At the MEAM (force field) level, AlNi₄Ti (space group F4̄3m) (-0.8% (001) biaxial strain) shows a V/N of 12.2 Å^3/atom. Experimentally, unstrained BaTiO3 (R3m) has a volume of 12.85 Å³/atom (diffraction). According to PET-MAD-S 1.6 (machine-learned potential), rhombohedral barium titanium oxide (-1.6% (0001) biaxial strain) has a V/N of 12.7 Å^3/atom. Experiment gives SiC (P63mc) a volume of 10.34 Å³/atom (diffraction). At the PET-OMat-S (machine-learned potential) level, 2H-SiC (space group P63mc) (started as wurtzite) shows a V/N of 10.5 Å^3/atom. According to r2SCAN meta-GGA, CuO₆Pb₂Te (space group I4/m) (+1% (001) biaxial strain) has a V/N of 13.0 Å^3/atom. According to GFN1-xTB (tight binding), TiW2MoS8 (space group P3m1) has a V/N of 17.1 Å^3/atom. According to DFT (PBE), CuIn2AsS2 (space group I-4m2) has a V/N of 24.3 Å^3/atom. According to PET-OMat-S (machine-learned potential), Mg₅S₄Se (space group I4̄m2) has a V/N of 23.8 Å^3/atom. In the lab, AlN (P63mc) shows a volume of 10.43 Å³/atom (diffraction). According to DFT (PBEsol), rocksalt aluminium nitride has a V/N of 8.3 Å^3/atom.